DFT results

With DD-r2SCANH, we obtain for zinc-blende AlAs (space group F-43m) a calculated E_g (direct) of 3.139 eV. Experiment gives it a smallest direct gap of 3.1 eV (300 K, at Gamma).
Calculations on tetragonal CaI2 (calcium diiodide) (space group P4_2/mnm) with DFT-LDA yield a calculated E_g (direct) of 2.982 eV.
Calculations on Ga5P3Sb2 (space group R3m) with HISS yield a calculated E_g (direct) of 0.787 eV.
Calculations on SiO2 (space group C2) (-1.6% biaxial strain in the (010) plane) with HISS yield a calculated E_g (direct) of 8.540 eV. In the lab, unstrained SiO2 (P42/mnm) shows an optical gap of 8.75 eV (single crystal, 290 K, optical absorption threshold).
Calculations on orthorhombic CdPSbSn (space group I2_12_12_1) with hybrid DFT (HSE06) yield a calculated E_g (direct) of 0.332 eV.
Calculations on rhombohedral AgBiSTe (space group R3m) with DSH yield a calculated E_g (direct) of 1.568 eV.
With hybrid DFT (HSE06), we obtain for tetragonal CdN2Si (space group I-42d) (5 GPa) a calculated E_g (direct) of 3.740 eV.
Calculations on triclinic CaCl2I2Pb (space group P-1) with DD-PBE0 yield a calculated E_g (direct) of 4.808 eV.